| Formula | Symmetry | System | Method | Remark | Result | experiment |
|---|---|---|---|---|---|---|
| Ca6HfS8 | Fm-3m | -3% uniaxial strain along [111] | GGA-PBEsol | - | volume 23.0 Å³ per atom | - |
| magnesium molybdate | I4_1/a | - | PET-MAD-S 1.6 (machine-learned potential) | - | elastic constant C11 198.7 GPa; elastic constant C12 118.3 GPa; elastic constant C13 73.41 GPa; elastic constant C33 112.3 GPa; elastic constant C44 16.26 GPa | - |
| Fe3CoSi4 | R3 | - | MACE-MPA-0 (machine-learned potential) | - | volume 10.7 Å³ per atom | - |
| CdAg4As2 | R-3m | - | r²SCAN | - | calculated band gap 0.00 eV | - |
| BaPdZn3 | Pm-3m | - | GGA-PBEsol | - | volume 22.9 Å³ per atom | - |
| LaNiO3 | R-3c | -1.2% uniaxial strain along [1-100] | SevenNet-0 (machine-learned potential) | doubtful: the cells may differ in a second way, such as a distortion that only some of them made, so their differences needn't come from the stated change | volume 11.8 Å³ per atom | unstrained LaNiO3 (R-3c): volume = 11.25 Å³/atom (diffraction) |
| ZnRhF6 | R-3 | - | r²SCAN | doubtful: it includes the strain energy of another functional's geometry | formation energy -2.05 eV per atom | - |
| U-Fe-Al compound UFe4Al | F-43m | - | PBEsol+SOC | doubtful | density of states within about 0.2 eV of the Fermi level 1.702 states/eV per atom; largest spin moment on one atom 1.415 μB; largest orbital moment on one atom, in size 0.711 μB | - |